Calculated properties

Pd5GeSi [P4/mmm] by r2SCAN (remark: metallic, and in good metals electrons carry most of the heat) → B/G 2.63, longitudinal speed of sound 5.17 km/s, sound velocity v_T (shear mode) 2.59 km/s, mean acoustic wave velocity 2.91 km/s, Debye temperature T_D 351 K, lower limit of lattice thermal conductivity 0.95 W/m·K
La3Ni3In8 [C2/m] by r2SCAN → partial DOS of La 5d states at E_F per eV and La atom 0.74, partial DOS of La 4f states at E_F per eV and La atom 0.095, partial DOS of Ni 3d states at E_F per eV and Ni atom 0.58, partial DOS of In 5s states at E_F per eV and In atom 0.041, partial DOS of In 5p states at E_F per eV and In atom 0.30
Pu2TlNa3Se6 [C2/m, #12] by r2SCAN+rVV10 → minimum Pu–Se interatomic distance 2.83 angstrom, minimum Na–Se interatomic distance 2.85 angstrom, minimum Tl–Se interatomic distance 3.16 angstrom
bct elemental tin [I4/mmm, #139] by HSE06 → calculated bandgap energy 0.00 eV; vs measured: Sn (Fd-3m): band gap 0 eV (at an unstated temperature)